tetragonal Cd2HgSeTe2 (I-4m2, #119); r2SCAN; average electron effective mass: 0.04 m0
NiAs-type AuSn, at 6 GPa; r2SCAN; average volume per atom: 22 A^3/atom; vs lab value: AuSn (P63/mmc) at ambient pressure: volume 22.35 Å³/atom (diffraction)
cubic perovskite KTaO3, at 4 GPa; PBEsol; VRH Poisson's ratio: 0.248; longitudinal sound speed in the polycrystalline material: 7.491 km s⁻¹; speed of sound (shear waves, polycrystal): 4.336 km s⁻¹; Debye characteristic temperature from elastic data: 617.9 K; vs lab value: KTaO3 (Pm-3m) at ambient pressure: Poisson's ratio 0.27; KTaO3 (cubic perovskite, Pm-3m) at ambient pressure: Debye temperature 594 K (from elastic constants)
Ti2TaRu3 (P4/mmm); PBEsol; softest optical mode frequency at q = 0 (negative if unstable): 94.85 cm^-1; ρab (phonon-limited, 300 K): 27.10 micro-ohm cm; ρph(300 K) along c: 35.24 micro-ohm cm; electron-phonon coupling strength λ: 0.558; average distance an electron travels between collisions at 300 K: 8.890 nm
cubic CaB6 (Pm-3m, #221); PBE; average volume per atom: 10 A^3/atom; vs lab value: volume 10.21 Å³/atom (diffraction)
A15 Mo3Ge (Pm-3n); PBEsol; longitudinal sound speed in the polycrystalline material: 6.524 km s⁻¹; speed of sound (shear waves, polycrystal): 3.581 km s⁻¹; Debye characteristic temperature from elastic data: 484.8 K; vs lab value: Debye temperature 510 K (polycrystal, calorimetric, low-temperature specific heat)
B3N2P (I-4m2); AM05; average volume per atom: 8 A^3/atom
face-centered cubic Au; LDA; average volume per atom: 17 A^3/atom; vs lab value: volume 16.88 Å³/atom (293 K, diffraction)
rhombohedral Y2C (R-3m, #166), biaxial ε∥ = +4.5%, (0001) plane; PBEsol; average volume per atom: 24 A^3/atom; vs lab value: unstrained Y2C (R-3m): volume 22.71 Å³/atom (diffraction)
ScY2GaN4 (R-3m); PBEsol; total (electronic + ionic) dielectric constant: 56
tetragonal NiSi3P4 (I-42m, #121), biaxial ε∥ = +1%, (001) plane; r2SCAN; average volume per atom: 17 A^3/atom; vs lab value: unstrained NiSi3P4 (I-42m): volume 17.22 Å³/atom (diffraction)
AlB2N2P (I-4m2), -1.2% biaxial strain in the (001) plane; PBEsol; directionally averaged hole effective mass (harmonic mean): 0.355 m0; Hill-averaged shear modulus GH: 169.1 GPa; Hill-averaged Young's modulus: 407.5 GPa; elastic constant C11: 497.0 GPa; elastic constant C12: 39.30 GPa
NbW (Pm-3m); PET-OMAD-S (machine-learned potential); bulk elastic modulus: 216 GPa
zincblende AlP (F-43m, #216), at 2 GPa; WC; average electron effective mass: 0.31 m0
hexagonal HfB2; r2SCAN; cell parameter a: 3.133 Å; unit-cell parameter c: 3.479 Å; ρ: 11.23 g/cm³; average nearest-neighbor distance: 2.042 Å; vs lab value: a = 3.142, c = 3.476 Å (hexagonal), density 11.2 g/cm³ (hexagonal, theoretical density)
tetragonal TiTaNb2 (P4mm, #99), fixed TiTaW2 cell; PBEsol; calculated bandgap energy: 0.0 eV
rhombohedral MgGeSe3 (R-3, #148); LDA; average volume per atom: 22 A^3/atom
hexagonal LiBaAs (P63/mmc, #194); LDA; enthalpy of formation: -1.0 eV per atom
rhombohedral Sr2NBr (R-3m, #166); PET-MAD-S 1.6 (machine-learned potential); average volume per atom: 25 A^3/atom; vs lab value: volume 24.37 Å³/atom (diffraction)
HfTiCN (P4/mmm); PBEsol (remark: without LO-TO splitting); maximum zone-center phonon frequency (no LO-TO splitting): 649 cm^-1
tetragonal HfNbC2 (P4/mmm, #123); PET-MAD-S 1.6 (machine-learned potential); elastic constant C44: 139.2 GPa; VRH Poisson's ratio: 0.215; longitudinal sound speed in the polycrystalline material: 6.846 km s⁻¹; speed of sound (shear waves, polycrystal): 4.127 km s⁻¹; Debye characteristic temperature from elastic data: 597.6 K
rhombohedral ZnGeN2 (R-3m, #166), biaxial ε∥ = -1.2%, (0001) plane; PBEsol; calculated bandgap energy: 0.9 eV; vs lab value: ZnGeN2 (Pna21): band gap 3.4 eV (vapor-liquid-solid grown, photoluminescence)
tetragonal Cd2STe (P-4m2, #115), biaxial ε∥ = +0.75%, (001) plane; PBE; total energy per atom referenced to zero strain: 0.621 meV atom⁻¹; average in-plane stress (tensile positive): 0.326 GPa
TaMo (Pm-3m); optB88-vdW (remark: doubtful); average electron speed at the Fermi level: 7.967 10⁵ m/s